trigonal Mg₂CdZnO₄ (P3m1) (ordered P3m1 structure with 40% unlike-atom pairs) was studied in DFT-HSE06, where its calculated bandgap energy equals 2.43 eV.
A two-dimensional (2D) nanosheet of VSn₂S₆ (-1% in-plane biaxial strain) was studied in DFT-PBEsol (remark: doubtful), where its calculated bandgap energy equals 0.00 eV.
Within DFT-PBEsol, rock-salt NaF (Fm-3m) (at 2 GPa) is found to have a calculated bandgap energy of 6.31 eV. Experiment gives NaF (Fm-3m) at ambient pressure a band gap of 12.0 eV (298 K, approximate value).
Within DFT-PBEsol, TlGaPAs (P3m1) (-1% uniaxial strain along [0001]) is found to have a calculated bandgap energy of 0.00 eV.
Within HSE06@PBE, rhombohedral NaLiTaNbO₆ (R3) ([0001] axis strained by +3.6%, remaining dimensions unchanged) is found to have a calculated bandgap energy of 6.22 eV.
Within DFT-PBEsol, CsRbSnI6 (F-43m) (+1.5% biaxial strain in the (111) plane, other dimensions held) is found to have a calculated bandgap energy of 0.00 eV.
fluorite-type SrF₂ (+2.4% (110) biaxial strain) was studied in rSCAN, where its calculated bandgap energy equals 7.39 eV.
Within HSEsol, tetragonal TiSi₂C₃ (I4̄m2) (+1% (001) biaxial strain) is found to have a calculated bandgap energy of 1.62 eV.
A two-dimensional (2D) nanosheet of In₃GaSe₃S (+2.4% in-plane biaxial strain) was studied in HSE06@PBE, where its calculated bandgap energy equals 1.74 eV.
Within DFT-PBE, tetragonal ZrO₂ (+1.5% (001) biaxial strain) is found to have a calculated bandgap energy of 3.73 eV. Experimentally, unstrained ZrO2 (tetragonal, P42/nmc) has a band gap of 5.8 eV.
Within DFT-r2SCAN, B2 RuAl (ε_[110] = +1.2%, uniaxial) is found to have a calculated bandgap energy of 0.00 eV. In the lab, unstrained RuAl (Pm-3m) shows a band gap of 0 eV (metallic, no gap).
Within GW (G0W0@PBE), wurtzite InP (P6₃mc) (ε_[0001] = +1%, uniaxial) is found to have a calculated bandgap energy of 1.05 eV. In the lab, InP (P63mc) shows a band gap of 1.42 eV (nanostructure, 300 K, photoluminescence).
Within rev-vdW-DF2, NiZnN2Cl2 (Amm2) (at 4 GPa) is found to have a calculated bandgap energy of 0.00 eV.
Ta5Nb5Ge6 (Cm) was studied in DFT-PBE, where its calculated bandgap energy equals 0.00 eV.
Within DFT-PBEsol, trigonal CsAg₃O₂ (P3̄m1) (-0.8% (0001) biaxial strain) is found to have a calculated bandgap energy of 1.36 eV.
Within PBE0@PBE, trigonal In₄Se₃S (P3m1) is found to have a calculated bandgap energy of 1.66 eV.
orthorhombic HfTi₃O₈ (C222) (+4.5% (010) biaxial strain) was studied in DFT-PBE, where its calculated bandgap energy equals 1.93 eV.
GaSc2N3 (P3m1) was studied in PBEsol0, where its calculated bandgap energy equals 3.87 eV.
Within GW (G0W0@PBE), trigonal GaAl₂PAs₂ (P3m1) (-1.2% (0001) biaxial strain) is found to have a calculated bandgap energy of 1.74 eV.
monoclinic RuSb₄ (P2₁/c) was studied in DFT-PBE, where its calculated bandgap energy equals 0.00 eV.
Within DFT-PBE, Pb3Zr2TiO9 (Cm) is found to have a calculated bandgap energy of 2.91 eV.
monoclinic SiGe₇ (Cm) (-1% (010) biaxial strain) was studied in GFN1-xTB (tight binding), where its calculated bandgap energy equals 0.00 eV.
AlTaO4 (P-1) (P-1 order with 53% unlike pairs) was studied in PBE0@PBE, where its calculated bandgap energy equals 6.27 eV.
Within HSE06@PBE, monoclinic AgAu₃S₂ (C2/m) is found to have a calculated bandgap energy of 0.93 eV.
tetragonal PbSiGe₂ (P4̄m2) ([100] axis strained by +2.4%, remaining dimensions unchanged) was studied in DFT-r2SCAN, where its calculated bandgap energy equals 0.00 eV.
A two-dimensional (2D) nanosheet of PbBr₂ was studied in GLLB-SC, where its calculated bandgap energy equals 4.89 eV.
Within DFT-PBEsol, monoclinic Ga₆AlP₂As₅ (Cm) (ε_[100] = +1%, uniaxial) is found to have a calculated bandgap energy of 0.83 eV.
cubic SrSnO₃ was studied in PBE0@PBE, where its calculated bandgap energy equals 3.86 eV. As measured, SrSnO3 (Pnma) has an optical gap of 3.88 eV (298 K, direct allowed transition, undoped, UV-visible absorption).
rhombohedral GaBNSb (R3m) (at p = 12 GPa) was studied in DFT-PBEsol, where its calculated bandgap energy equals 0.00 eV.
Within GW (G0W0@PBE), monoclinic Ge₄SSe₂Te (Pm) (-2% (001) biaxial strain) is found to have a calculated bandgap energy of 0.41 eV.
Within mBJ, tetragonal KLaHfO₄ (P4/nmm) is found to have a calculated bandgap energy of 4.32 eV.
Within DFT-PBEsol, orthorhombic Mg₂ScTa (Pmm2) (ε_biax = +2.4% in the (001) plane, all other strains zero) is found to have a calculated bandgap energy of 0.00 eV.